Simulation summary

BaMn2BiAs in I4mm, no. 107
functional: optB86b-vdW+SOC
remark: not the ground state
net magnetization: 0.86 Bohr magnetons per atom

YCo4Ga in F-43m, no. 216, -3% uniaxial strain along [001]
functional: SCAN
net magnetization: 1.04 Bohr magnetons per atom
expt.: unstrained YCo4Ga (alloy, P6/mmm): saturation moment per atom 0.7167 μB (4 K, magnetisation to 9 T)

ZrMn2O6 in P-31m, no. 162, at 10 GPa
functional: HSE
remark: not the ground state
net magnetization: 0.67 Bohr magnetons per atom

cubic perovskite SrFeO3 in Pm-3m, +4.5% uniaxial strain along [001], other dimensions held
functional: GGA-PBEsol
net magnetization: 0.69 Bohr magnetons per atom
expt.: unstrained SrFeO3 (Pm-3m): saturation moment per atom 0.7 μB (in a saturating field, 4 K, pulsed-field magnetization along [111])

Mn2FeHf3Sb6 in P-31m, no. 162
functional: GGA-PBEsol
net magnetization: 0.65 Bohr magnetons per atom

CuNiGe3O8 in Cm, no. 8, -1.5% biaxial strain in the (100) plane
functional: GGA-PBEsol
remark: doubtful: two programs disagree under PBEsol
net magnetization: 0.23 Bohr magnetons per atom

FeCuC5N6O in I4mm, no. 107, +2.4% biaxial strain in the (001) plane
functional: HSE
net magnetization: 0.07 Bohr magnetons per atom

VInF3 in Pm-3m
functional: GGA-PBEsol
net magnetization: 0.00 Bohr magnetons per atom

YMnPb in P63/mmc
functional: MS-PBEl
net magnetization: 1.27 Bohr magnetons per atom

ScCo2Hf in Fm-3m, no. 225
functional: r2SCAN+SOC
net magnetization: 0.29 Bohr magnetons per atom

MnAlF5 in Immm, no. 71
functional: mTASK
net magnetization: 0.71 Bohr magnetons per atom

Fe3Co4Ge in P4/mmm, no. 123, at 2 GPa
functional: r2SCAN+rVV10
net magnetization: 1.96 Bohr magnetons per atom

Ni3V2O8 (nickel orthovanadate) in Cmce, no. 64
functional: r²SCAN
net magnetization: 0.46 Bohr magnetons per atom

YNi2Al3 in P6/mmm, on the lattice of YPd2Al3
functional: LDA (VWN)
net magnetization: 0.00 Bohr magnetons per atom

Mg3Y2Mn in P4/mmm, no. 123
functional: PBEsol+SOC
net magnetization: 0.54 Bohr magnetons per atom

TaFeNiAl in I-4m2, no. 119
functional: HISS
net magnetization: 0.50 Bohr magnetons per atom

Sr2K2NiO2Se2 in I4/mmm, no. 139
functional: PBEsol+U
net magnetization: 0.22 Bohr magnetons per atom

ZrAl2Mn3 in P4/mmm
functional: LDA (VWN)
remark: doubtful: the result may owe much to the strain of another method's geometry
net magnetization: 1.20 Bohr magnetons per atom

FePd2Cu in P4/mmm
functional: TM
net magnetization: 0.89 Bohr magnetons per atom

VAu in P4/nmm, no. 129
functional: PBEsol+SOC
net magnetization: 0.20 Bohr magnetons per atom

TiAg3 in P63/mmc, no. 194, +2% biaxial strain in the (0001) plane
functional: r2SCAN-L
net magnetization: 0.39 Bohr magnetons per atom

α-Sr2VO4, +0.8% biaxial strain in the (100) plane
functional: mBEEF
net magnetization: 0.14 Bohr magnetons per atom

VPt3 in Pm-3m, no. 221, -3% uniaxial strain along [001]
functional: GGA-PBEsol
net magnetization: 0.32 Bohr magnetons per atom
expt.: unstrained VPt3 (Cu3Au type, Pm-3m): saturation moment per atom 0.0253 μB (atomically ordered)

MnCoNiIn in F-43m, no. 216
functional: HSE
net magnetization: 1.48 Bohr magnetons per atom

NbMo2CrO6 in R3, no. 146, on the lattice of VMo2CrO6
functional: r2SCAN+rVV10
remark: doubtful
net magnetization: 0.10 Bohr magnetons per atom

VSe in P63/mmc
functional: WC
remark: not the ground state
net magnetization: 1.30 Bohr magnetons per atom

FeCo4Ge3 in P4/mmm, no. 123
functional: HSE
net magnetization: 1.04 Bohr magnetons per atom

PbMoF6 in R-3, no. 148
functional: r²SCAN
remark: doubtful: it relaxed to a cell whose proportions differ from the given one's by over 8%
net magnetization: 0.25 Bohr magnetons per atom

Fe7Al2 in P-3m1, no. 164, at 9 GPa
functional: GGA-PBEsol
net magnetization: 1.39 Bohr magnetons per atom

CrIr3 in Pm-3m, no. 221, +1.5% biaxial strain in the (110) plane, other dimensions held
functional: r²SCAN
net magnetization: 0.35 Bohr magnetons per atom

rhombohedral lanthanum orthoferrite in R-3c, no. 167
functional: AM05+U
net magnetization: 1.00 Bohr magnetons per atom
expt.: LaFeO3 (orthorhombic perovskite, Pnma): saturation moment per atom 0.0088 μB (single crystal, in a saturating field, weak ferromagnetic moment of canted antiferromagnet, bulk)

VFeCoAl in F-43m, no. 216
functional: optB88-vdW+SOC
net magnetization: 0.24 Bohr magnetons per atom